Computed values

CuGaW2O6 [R3, rhombohedral], under biaxial strain of +0.8% in the (0001) plane by HSE06 hybrid DFT → electronic DOS in a window of about ±0.2 eV centered on the Fermi energy 0.390 states/eV per atom, strain-induced change in total energy 1.297 meV/atom, mean in-plane stress σ∥ (positive = tensile) 2.378 GPa
scheelite-type calcium molybdate, +3% strain along the [110] axis, no transverse cell relaxation by PET-OMAD-S (machine-learned potential) (remark: without LO-TO splitting) → top zone-centre optical mode 856 cm⁻¹ [experiment: unstrained CaMoO4 (I41/a): highest zone-centre phonon 877 cm⁻¹ (Raman spectroscopy)]
Sr3Ca2Bi2O2 [P-4m2, tetragonal] by vdW-DF3-opt2 → theoretical bandgap energy 0.59 eV
BaMgOS [P63mc] by PBEsol+D3(BJ) → wavenumber of the lowest-lying optical phonon at the Brillouin zone centre (negative if imaginary) 57.82 cm⁻¹